Simulation summary

| crystal | space group | case | method | remark | result | measured |
|---|---|---|---|---|---|---|
| Mg4Se3O5 | R3 | - | PBE0-1/3 | - | calculated band gap Eg 4.01 eV | - |
| InNbCu4 | F-43m | - | optB88-vdW | doubtful: a missing or small moment may come from starting with too little spin, or none | ΔEf 0.14 eV atom⁻¹ | - |
| rhombohedral beta-CuCNS | - | - | EV93 | - | calculated minimum vertical band gap 2.951 eV | CuCNS (rhombohedral beta-CuCNS, R3m): smallest direct gap 3.84 eV (film, UV-vis absorption) |
| Cs₂SiCl₅I | I4mm | - | DD-r2SCANH | - | calculated band gap Eg 4.80 eV | - |
| ZnCu₂SiS₂Te₂ | C2 | (001) in-plane biaxial strain of +0.75% | HSE06 | - | calculated band gap Eg 1.79 eV | - |
| YCsSeTe | R3m | - | PET-OMat-S (machine-learned potential) | without LO-TO splitting | top zone-centre optical mode 182 cm^-1 | - |
| 3R-NbSe₂ | - | (0001) in-plane biaxial strain of -1% | GFN1-xTB (tight binding) | doubtful: it relaxed to a cell whose proportions differ from the given one's by over 8%; without LO-TO splitting | top zone-centre optical mode 272 cm^-1 | - |
| lutetium aluminum silicide LuAl₂Si₂ | P-3m1 | (0001) in-plane biaxial strain of +0.8% | r2SCAN | - | strain perpendicular to the (0001) plane -0.571 % | - |
| NaLi₂Bi intermetallic | Immm | - | PBEsol+SOC | - | volume per atom 20.9 A^3/atom | - |
| LaNiO3 | Imma | - | HSE06 | - | volume per atom 11.0 A^3/atom | LaNiO3 (R-3c): volume 11.30 Å³/atom (diffraction) |
| ZnCd₅S₂Te₄ | P3m1 | - | PBEsol | - | stiffness matrix element C44 13.02 GPa; isotropic Poisson ratio (VRH) 0.349; speed of sound (longitudinal, polycrystalline) 3.494 km s⁻¹; S-wave velocity of the polycrystalline material 1.685 km s⁻¹; θD from the mean sound velocity 181.9 K | - |
| AlCu intermetallic | P6/mmm | - | HSEsol | - | lowest zone-center optical phonon frequency (negative if imaginary) 66.93 cm^-1 | - |
| LiPt₂Au₉ intermetallic | P-3m1 | - | MACE-MPA-0 (machine-learned potential) | - | bulk modulus 135 GPa | - |
| Mn₃Hg₂S₂Te₃ | R3m | keeping the Hg₂Zn₃S₂Te₃ lattice | PBEsol | - | net magnetic moment μ 1.45 μB/atom | - |
| stannite SnCdCu₂Se₄ | - | uniaxial [001] strain of +3% | PET-MAD-S 1.6 (machine-learned potential) | - | strain-induced change in total energy 2.437 meV atom⁻¹; uniaxial stress (tension positive) 1.083 GPa | - |
| TiAs2O6F2 | P-3m1 | - | HSE06+D3 | - | calculated band gap Eg 4.28 eV | - |
| strontium silver zinc silicide SrAgZnSi₂ | I-4m2 | - | HSE12s | - | volume per atom 19.9 A^3/atom | - |
| Hf₃Ru₂Ni intermetallic | P4/mmm | - | r2SCAN | - | volume per atom 16.5 A^3/atom | - |
| zirconium tin platinum sulfide Zr₂Sn₂PtS₁₀ | P-3m1 | - | HSE06+D3(BJ) | - | volume per atom 20.7 A^3/atom | - |
| MgLaPd2Al | I-4m2 | - | PBEsol | - | (ρλ)_ab 10.88 10⁻¹⁶ Ω m²; out-of-plane (c-axis) ρλ product 19.39 10⁻¹⁶ Ω m²; isotropic Poisson ratio (VRH) 0.392; speed of sound (longitudinal, polycrystalline) 4.222 km s⁻¹; S-wave velocity of the polycrystalline material 1.777 km s⁻¹; θD from the mean sound velocity 220.2 K | - |
| Pb4SSe2Te | P4/mmm | +0.5% biaxial strain in the (001) plane | PET-MAD-S 1.6 (machine-learned potential) | - | volume per atom 30.6 A^3/atom | - |
| ordered CaCdSi₀.₅Ge₀.₅ | Imma | - | BEEF-vdW | doubtful | density of states within about 0.4 eV of the Fermi energy 0.227 states/eV per atom | - |
| AgAl₇ intermetallic | P4/mmm | - | EAM (force field) | without LO-TO splitting | top zone-centre optical mode 282 cm^-1 | - |
| NaCl-type CsF | - | uniaxial [001] strain of -0.8% | PBEsol | - | volume per atom 26.4 A^3/atom | unstrained CsF (Fm-3m): volume 27.11 Å³/atom (diffraction) |
| InGaB2N4 | Amm2 | +1.2% uniaxial strain along [010] | DD-RSH-CAM | - | calculated band gap Eg 3.51 eV | - |
| Bi₂Ba₆SbBr₃ | C2/m | - | r2SCAN | doubtful | effective mass of electrons 0.42 m0 | - |
| zirconium titanium telluride Zr₂TiTe₆ | R-3 | - | rVV10 | - | ΔEf -0.77 eV atom⁻¹ | - |
| Ga2Al5P4Sb3 | R3m | - | r2SCAN | - | lowest zone-center optical phonon frequency (negative if imaginary) 36.44 cm^-1; directionally averaged lattice thermal conductivity κL at 300 K 19.67 W m-1 K-1; 300 K lattice thermal conductivity (LTC) transverse to the c axis 24.46 W m-1 K-1; lattice thermal conductivity in the c direction at 300 K 10.10 W m-1 K-1; direction-averaged lattice contribution to the thermal conductivity at 300 K with every element isotopically pure 19.98 W m-1 K-1 | - |
| BaLaCu4 | P6/mmm | on the lattice of BaLaZn4 | r2SCAN | - | out-of-plane (c-axis) ρλ product 55.86 10⁻¹⁶ Ω m² | - |
| Rh4Sn3Pb5 | P-43m | - | HSE06 | - | G_Hill 25.52 GPa; Young's modulus (Voigt–Reuss–Hill average) 70.28 GPa; Γ-point frequency of the computational cell's topmost phonon branch 159.2 cm^-1; isotropic Poisson ratio (VRH) 0.377; speed of sound (longitudinal, polycrystalline) 3.433 km s⁻¹; S-wave velocity of the polycrystalline material 1.524 km s⁻¹ | - |
| barium manganese arsenide BaMnAs | P4/nmm | keeping the BaMnP lattice | HSE06 | doubtful | lowest zone-center optical phonon frequency (negative if imaginary) 64.90 cm^-1 | - |
| GaIn₅As₂Sb₄ | C2 | - | HISS | - | effective mass of electrons 0.04 m0 | - |